crystal; symmetry; system; observed; method; result
ordered Ba₀.₅Sr₀.₅HfO₃; Pmm2; at 3 GPa; -; GGA-PBEsol; "lattice constant a 4.098 Å; lattice constant b 8.195 Å; c lattice constant 4.098 Å; density 8.178 g/cm^3; mean NN distance 2.210 Å"
Mn1 O4 V2; Fd3̄m; -; a = 8.522 Å (cubic spinel, 298 K), density 4.76 g/cm³ (cubic spinel, pycnometry); r²SCAN; "lattice constant a 8.471 Å; density 4.825 g/cm^3; mean NN distance 2.013 Å"
K1 Ni2 Se2; I4/mmm; at 1.5 GPa; K1 Ni2 Se2 (ThCr2Si2-type tetragonal, I4/mmm) at ambient pressure: a = 3.893, c = 13.316 Å (15 K, neutron powder diffraction); GGA-PBE; "lattice constant a 3.933 Å; c lattice constant 12.82 Å; density 5.266 g/cm^3; mean NN distance 2.570 Å"
Al4 As2 N1 P1; R3m; -; -; GGA-PBEsol; "lattice constant a 3.754 Å; c lattice constant 37.14 Å; density 3.327 g/cm^3; mean NN distance 2.225 Å"